{"formula": "rhombohedral AlGaO₃", "sg": "R32, #155", "experimental value": "AlGaO3 (alloy, R-3c): band gap = 6.45 eV (film, XPS energy-loss onset)", "xc": "GW (G0W0 from PBE)", "calculated minimum direct band gap [eV]": 6.479}
{"formula": "cubic NiNa₂F₆", "sg": "Fm-3m, #225", "xc": "HSEsol", "calculated minimum direct band gap [eV]": 3.921}
{"formula": "trigonal Al₆P₅N", "sg": "P31m, #157", "xc": "DFT-PBEsol", "formation energy per atom [eV/atom]": -0.66}
{"formula": "Mo₂WS₆", "case": "2D slab, biaxial strain ε_∥ = +1.2%", "xc": "Stillinger-Weber (force field)", "ΔE vs. the undeformed cell [meV per atom]": 3.476, "mean in-plane 2D stress (positive = tensile) [N/m]": 1.597}
{"formula": "orthorhombic Nb₃TaN₄", "sg": "Pmmm, #47", "xc": "DFT-PBEsol", "DOS within ~0.2 eV of E_F [states/eV per atom]": 0.419}
{"formula": "B33 ZrCu", "case": "biaxial ε_∥ = -1.5%, (100) plane", "xc": "PET-OMat-S (machine-learned potential)", "volume per atom [Å³/atom]": 17.3}
{"formula": "hexagonal MnTe", "sg": "P6₃/mmc, #194", "case": "external pressure of 0.5 GPa", "experimental value": "MnTe (P63/mmc) at ambient pressure: band gap = 1.3 eV (approximate)", "xc": "DFT-PBEsol", "calculated energy gap [eV]": 0.00}
{"formula": "Ca3Mn2O6", "sg": "R-3c", "xc": "PBE+U", "largest atomic spin magnetic moment [Bohr magnetons]": 4.530}
{"formula": "orthorhombic TiCaO₃", "sg": "Amm2, #38", "experimental value": "TiCaO3 (orthorhombic perovskite, Pnma): smallest direct gap = 3.5 eV (Gamma-Gamma, approximate)", "xc": "GLLB-SC", "calculated minimum direct band gap [eV]": 4.974}
{"formula": "tetragonal Zr₂HfO₆", "sg": "I4/mmm, #139", "case": "external pressure of 1.5 GPa", "xc": "DFT-PBE", "relative volume change [%]": -0.614}
{"formula": "tetragonal NbZrSr₂O₆", "sg": "P4/mmm, #123", "case": "external pressure of 8 GPa", "xc": "DFT-r2SCAN", "cell parameter a [Å]": 4.037, "cell parameter along the c axis [Å]": 8.088, "crystal density [g/cm3]": 5.737, "average nearest-neighbor distance [Å]": 2.174, "shortest O–neighbor distance in the first coordination shell [Å]": 1.983, "longest O–neighbour distance in the first coordination sphere [Å]": 2.061}
{"formula": "rhombohedral Zn₃Cd₂S₃Se₂", "sg": "R3m, #160", "case": "biaxial ε_∥ = +0.8%, (0001) plane", "xc": "DFT (LDA)", "cell parameter a [Å]": 3.981, "cell parameter along the c axis [Å]": 48.53, "crystal density [g/cm3]": 5.048, "average nearest-neighbor distance [Å]": 2.404, "shortest Zn–neighbor distance in the first coordination shell [Å]": 2.288, "longest Zn–neighbour distance in the first coordination sphere [Å]": 2.431}
{"formula": "gamma-AlTi", "sg": "P4/mmm, #123", "case": "uniaxially strained by +2% along [100]", "xc": "EAM (force field)", "remark": "without LO-TO splitting", "highest phonon wavenumber at q = 0 (without LO–TO splitting) [cm^-1]": 408}
{"formula": "GeSnO3", "sg": "Amm2", "xc": "DFT-PBEsol", "volume per atom [Å³/atom]": 13.9}
{"formula": "ScH2F", "sg": "P4/mmm", "case": "on the lattice of InH2F", "xc": "PW91", "G_H [GPa]": 22.60, "modulus of elasticity (Hill average) [GPa]": 58.23, "elastic tensor component C11 [GPa]": 130.9, "elastic tensor component C12 [GPa]": 5.74, "elastic tensor component C13 [GPa]": 0.66}
{"formula": "MnPS3", "sg": "C2/m", "case": "+2.25% uniaxial strain along [010]", "xc": "DFT-r2SCAN", "magnetic moment per atom [μB/atom]": 0.00}
{"formula": "trigonal GaInSe₂", "sg": "P-3m1, #164", "case": "biaxial ε_∥ = -1.2%, (0001) plane", "xc": "DFT (LDA)", "hole effective mass (harmonic mean over directions) [mₑ]": 0.173, "ΔE vs. the undeformed cell [meV per atom]": 2.642, "avg. in-plane stress (+ = tension) [GPa]": -1.278}
{"formula": "CrAl2B2", "sg": "Imm2", "xc": "DFT-PBEsol", "formation energy per atom [eV/atom]": 0.09}
{"formula": "IrMn", "sg": "P4/mmm", "case": "-3% uniaxial strain along [110]", "xc": "DFT-PBEsol", "calculated energy gap [eV]": 0.00}
{"formula": "orthorhombic ZrGeO₄", "sg": "Pmn2₁, #31", "xc": "MS2", "electron band mass [mₑ]": 0.37}
{"formula": "rhombohedral Sc₂SrB₂O₇", "sg": "R32, #155", "xc": "DFT-r2SCAN", "volume per atom [Å³/atom]": 16.6}
{"formula": "YP", "sg": "Fm-3m", "xc": "DFT-PBEsol", "DOS within ~0.2 eV of E_F [states/eV per atom]": 0.114, "G_H [GPa]": 61.99, "modulus of elasticity (Hill average) [GPa]": 151.8, "elastic tensor component C11 [GPa]": 221.0, "elastic tensor component C12 [GPa]": 27.08, "elastic tensor component C44 [GPa]": 45.59}
{"formula": "SnSiGeAs4", "sg": "P2", "case": "-1% biaxial strain in the (001) plane", "xc": "DFT-PBE", "ΔE vs. the undeformed cell [meV per atom]": 1.283, "avg. in-plane stress (+ = tension) [GPa]": -0.835}
{"formula": "cubic Bi", "sg": "Fm-3m, #225", "experimental value": "Bi (R-3m): volume = 35.38 Å³/atom (diffraction)", "xc": "PBE+rVV10L", "volume per atom [Å³/atom]": 31.2}